trigonal lutetium scandate (P3m1, trigonal), in the unit cell of LaScO3
functional: WC
calculated band gap: 3.17 eV

monoclinic CN7Zr8 (C2/m, monoclinic), +3.6% axial strain in the [100] direction
functional: r²SCAN
calculated band gap: 0.00 eV

orthorhombic Ca3SSi (Imma, orthorhombic)
functional: HSE06
calculated band gap: 1.09 eV

Rb2Se (Fm-3m), on the lattice of Rb2S
functional: GW (G0W0@PBE)
calculated band gap: 3.63 eV

tetragonal Mn3Se2 (P4mm, tetragonal), +6.75% [100]/[001] shear strain
functional: PBEsol
calculated band gap: 0.00 eV

arsenolite (As2O3) (Fd-3m)
functional: r²SCAN+D3(BJ)
calculated band gap: 4.54 eV
measured: band gap = 4.0 eV (senarmontite type)

SnGeSi2O8 (Imm2), +1% uniaxial strain along [010]
functional: rSCAN
calculated band gap: 3.40 eV

PtCu (R-3m), on the lattice of PtAg
functional: PBEsol
calculated band gap: 0.00 eV

wolframite-type zinc tungstate, +1.5% axial strain in the [100] direction
functional: PBEsol
calculated band gap: 2.82 eV

tetragonal C2Fe5ScSn2 (I4/mmm, tetragonal)
functional: PBE
remark: not the ground state
calculated band gap: 0.00 eV

tetragonal Al4AsP2Sb (P-42m, tetragonal), uniaxial ε_[110] = -3.6%, ε_⊥ = 0
functional: B3PW91
calculated band gap: 1.38 eV

tetragonal Ba2CaO12SrTi4 (I4/mmm, tetragonal), (110)-plane biaxial strain: +2%
functional: PBE
calculated band gap: 1.76 eV

rhombohedral ReSTe (R3m, rhombohedral), P = 1.5 GPa
functional: PBEsol
calculated band gap: 0.00 eV

tetragonal CaO6Sn2Sr (I-42m, tetragonal)
functional: HSE06@PBE
calculated band gap: 3.29 eV

Hg3SeTe2 (C2221)
functional: r²SCAN
calculated band gap: 0.00 eV

SnSiO4 (I41md)
functional: HSE06@PBE
calculated band gap: 4.29 eV

tetragonal C5N8Si (I-4, tetragonal)
functional: PBE0@PBE
calculated band gap: 4.95 eV

hcp Ru (P63/mmc), -0.5% biaxial strain in the (0001) plane
functional: optB88-vdW
calculated band gap: 0.00 eV
measured: unstrained Ru (hexagonal, P63/mmc): band gap = 0 eV (a metal, no gap)

rhombohedral MgNiO2 (R-3m, rhombohedral), (0001)-plane biaxial strain: +2.4%
functional: PBEsol
remark: doubtful
calculated band gap: 1.28 eV

rhombohedral Ga3SbTe6 (R3m, rhombohedral)
functional: rev-vdW-DF2
calculated band gap: 0.00 eV

rhombohedral Cu3LiO2 (R-3m, rhombohedral), P = 2.5 GPa
functional: GW (G0W0@PBE)
calculated band gap: 1.83 eV

orthorhombic InNaO4Sn (Pmc2_1, orthorhombic), in the unit cell of CuInSnO4
functional: HSEsol
calculated band gap: 3.22 eV

orthorhombic AlBiO3 (Pmm2, orthorhombic), P = 6 GPa
functional: LAK
calculated band gap: 0.00 eV

rhombohedral LiNaNbO6Ta (R3, rhombohedral), (0001)-plane biaxial strain: -1.6%
functional: HSE06@PBE
calculated band gap: 5.19 eV

monoclinic BiPPb2S6 (C2/m, monoclinic)
functional: PBEsol
calculated band gap: 0.00 eV

trigonal magnesium germanium nitride (P3m1, trigonal), +1.6% axial strain in the [0001] direction
functional: r²SCAN+D3(BJ)
calculated band gap: 0.62 eV
measured: MgGeN2 (Pna21): band gap = 4.28 eV (film, optical transmittance)

trigonal Ge2SbScTe5 (P3m1, trigonal)
functional: rVV10
calculated band gap: 0.42 eV

trigonal Ga4S2SeTe (P3m1, trigonal)
functional: HSE06@PBE
calculated band gap: 0.95 eV

orthorhombic tantala (Pmmn, orthorhombic)
functional: PBE0@PBE
calculated band gap: 4.71 eV
measured: Ta2O5 (phase not stated): band gap = 4.1 eV (approximate value)

triclinic Fe2O14P4Sr (P-1, triclinic), ferromagnetic
functional: PBEsol0
calculated band gap: 4.45 eV

tetragonal N3Sc2Y (I4/mmm, tetragonal)
functional: PBE
remark: doubtful: the gap is so narrow that the bands may be crossed or inverted
calculated band gap: 0.03 eV

Ba2BiTaSe6 (Fm-3m)
functional: r²SCAN
calculated band gap: 0.77 eV